First-principles data

NbP [I41md, #109] was studied in optB88-vdW, where its lowest ω_opt(Γ) (< 0 if imaginary) equals 174.3 cm-1.

Within DFT-HSE06, h-BN [P63/mmc] is found to have a computed Eg^dir of 4.826 eV. Experiment gives BN (hexagonal (layered), P63/mmc) a smallest direct gap of 6.42 eV (film, 300 K, photocurrent excitation spectroscopy).

Within DFT-PBEsol, MoHfLi2O6 [R3, #146] (-1.5% uniaxial strain along [0001]) is found to have a volume of 10.5 Å³ per atom.

Within GFN1-xTB (tight binding), Ga2AlAs3 [Cm] (-1.5% uniaxial strain along [100]) is found to have a volume of 23.1 Å³ per atom.

MoV2TiN4 [P-3m1, #164] (P-3m1 order with 18% unlike pairs) was studied in TPSS, where its computed E_gap equals 0.00 eV.

Within DFT (LDA), ordered Cd0.75Zn0.25S [P-43m, #215] (at 1.5 GPa) is found to have a volume of 22.1 Å³ per atom.

rock-salt CaSe [Fm-3m] was studied in SCAN, where its volume equals 26.0 Å³ per atom.

Within DFT-PBE, K2NaCl3 [P-3m1] (-0.75% biaxial strain in the (0001) plane) is found to have a volume of 28.6 Å³ per atom.

HfZrTiSe6 [R3] was studied in DFT (LDA) (remark: doubtful), where its density of states within about 0.2 eV of the Fermi energy equals 0.184 states/eV per atom.

Sr3PBi [P-6m2, #187] was studied in PET-OMat-S (machine-learned potential) (remark: without LO-TO splitting), where its highest Γ-point phonon frequency equals 226 cm-1.

Within DFT-PBE, Al2Fe3Mo3C2 [P-4m2, #115] is found to have a volume of 12.7 Å³ per atom.

Within DFT-PBE, MgZn5As4 [P-42m] (on the lattice of MgCd5As4) is found to have a mean nearest-neighbour (NN) spacing of 2.757 Å and a mean Zn-site bond distance (CN = 4) of 2.769 Å.

baddeleyite-type TiO2 [P21/c] was studied in DFT-PBEsol, where its heat of formation equals -3.13 eV atom⁻¹. Experimentally, TiO2 (phase not stated) has a formation enthalpy of -944.7 kJ/mol (298 K).

V2TiZrN4 [P2/m, #10] was studied in DFT-r2SCAN (remark: doubtful), where its volume equals 9.7 Å³ per atom.

Within PET-MAD-S 1.6 (machine-learned potential), Al2Nb3TiC2 [P3m1, #156] (-1.2% biaxial strain in the (0001) plane) is found to have a ΔE vs. the undeformed cell of 4.083 meV/atom and a mean in-plane stress (negative in compression) of -3.903 GPa.

Within DFT (LDA), Al2CoCu [Fm-3m, #225] is found to have a lowest ω_opt(Γ) (< 0 if imaginary) of 167.9 cm-1.

CdTe was studied in revPBE+D3(BJ), where its bulk elastic modulus equals 44 GPa. In the lab, it shows a bulk modulus of 43.7 GPa.

Within DFT-PBE, AlGaIn4P6 [Pm, #6] (-3% uniaxial strain along [100]) is found to have a computed Eg^dir of 0.799 eV.

Within rigid-ion Morse (force field), Ti3Zr2Ba2O12 [R-3, #148] (+1.5% uniaxial strain along [11-20]) is found to have a volume of 13.3 Å³ per atom.

Within LAK, SnBiAuPd3 [P3m1, #156] is found to have a heat of formation of -0.17 eV atom⁻¹.

Within DFT-PBE, Li2GaAlO4 [C2221] (+2% biaxial strain in the (001) plane, other dimensions held) is found to have an average electron effective mass of 0.45 m₀.

Within DFT-PBEsol, low cristobalite (SiO2) (at 5 GPa) is found to have a lattice parameter a of 4.713 Å, a unit cell dimension c of 6.367 Å, a theoretical density of 2.822 g cm⁻³, a mean nearest-neighbour (NN) spacing of 1.629 Å, a shortest bond length from Si to its first coordination sphere of 1.629 Å and a maximum distance from Si to its first-shell neighbors of 1.632 Å. As measured, SiO2 (low cristobalite, P41212) at ambient pressure has a density of 2.3 g/cm³ (296 K). As measured, SiO2 (α cristobalite, P41212) at ambient pressure has a = 4.97, c = 6.92 Å.

Within PET-OMat-S (machine-learned potential), ScZr3N [Cmcm, #63] (remark: without LO-TO splitting) is found to have a highest Γ-point phonon frequency of 542 cm-1.

Within vdW-DF-C09, FeCoB2 [Pmc21] (-3.6% biaxial strain in the (001) plane) is found to have a density of states within about 0.2 eV of the Fermi energy of 0.543 states/eV per atom, a degree of spin polarisation around EF of -56.94 % and a maximum local spin moment of 1.031 μ_B.

Within DFT-r2SCAN, SnZnSe2 [R-3m] is found to have a lattice parameter a of 4.002 Å, a unit cell dimension c of 19.77 Å, a theoretical density of 6.214 g cm⁻³ and a mean nearest-neighbour (NN) spacing of 2.778 Å.

Within DFT-PBEsol, ordered Si2.5Ge0.5N4 [Pm, #6] (+3% uniaxial strain along [100]) is found to have a ΔE vs. the undeformed cell of 7.752 meV/atom and an applied uniaxial stress (σ > 0 for tension) of 8.224 GPa.

Within PBEsol+D3(BJ), GeC [P63/mmc, #194] is found to have a density of states within about 0.2 eV of the Fermi energy of 0.250 states/eV per atom and an avg. Fermi velocity vF of 6.826 10⁵ m/s.

tetragonal AgI (+3% biaxial strain in the (001) plane, other dimensions held) was studied in GFN1-xTB (tight binding) (remark: doubtful: it relaxed to a cell whose proportions differ from the given one's by over 8%), where its lowest ω_opt(Γ) (< 0 if imaginary) equals -36.45 cm-1.

Ni3Nd4Si [R32, #155] was studied in DFT-PBE, where its volume equals 22.7 Å³ per atom.

Within DFT-PBE, GaAlAsSb [P3m1] (-1.5% biaxial strain in the (0001) plane, other dimensions held) is found to have a ΔE vs. the undeformed cell of 5.229 meV/atom and a mean in-plane stress (negative in compression) of -2.068 GPa.

Within GW (G0W0@PBE), B2CS [P3m1, #156] is found to have a computed Eg^dir of 4.832 eV.

Within optB88-vdW, YS [Fm-3m, #225] (on the lattice of ScS) is found to have a density of states within about 0.2 eV of the Fermi energy of 0.367 states/eV per atom, an avg. Fermi velocity vF of 10.48 10⁵ m/s, a Voigt–Reuss–Hill shear modulus of 71.14 GPa, a modulus of elasticity (Hill average) of 190.1 GPa, a C11 of 491.2 GPa and a C12 of 45.00 GPa. As measured, unstrained YS (NaCl type, Fm-3m) has a shear modulus of 48.88 GPa (polycrystal).